Crystal & Symmetry & Case & observed & Method & Result \\
\hline
khatyrkite (CuAl$_{2}$) & - & - & volume 14.96 Å³/atom (diffraction) & rev-vdW-DF2 & volume 14.8 Å3/atom \\
H3 Li1 O6 Se2 & Pc & using the r²SCAN-relaxed structure & optical gap 4.9 eV (single crystal, 298 K, approximate value, optical absorption edge) & PBE0 & computed E$_{g}$ (direct) 6.72 eV \\
Nb4 O15 Sr5 & P$\bar{3}$c1 & - & a = 5.655 Å (powder X-ray diffraction) & r²SCAN+D3 & lattice parameter along the a axis 5.656 Å; c 22.835 Å \\
Mg3 N4 Si1 Sr1 & I4$_{1}$/a & - & a = 11.495, c = 13.512 Å (293 K, diffraction) & BLYP & lattice parameter along the a axis 11.710 Å; c 13.682 Å \\
Be1 Te1 & F$\bar{4}$3m & - & - & optB86b-vdW & volume 22.6 Å3/atom \\
O2 Ru1 & P4$_{2}$/mnm & - & formation enthalpy -305 kJ/mol (tetragonal, 298 K) & LDA & ΔH$_{f}$ -1.39 eV per atom \\
Er & P63/mmc & - & volume 30.50 Å³/atom (43 K, diffraction) & optB86b-vdW & volume 29.6 Å3/atom \\
spinel CdFe$_{2}$O$_{4}$ & Fd$\bar{3}$m & - & a = 8.69 Å (cF56) & PBE+D3 & lattice parameter along the a axis 8.729 Å \\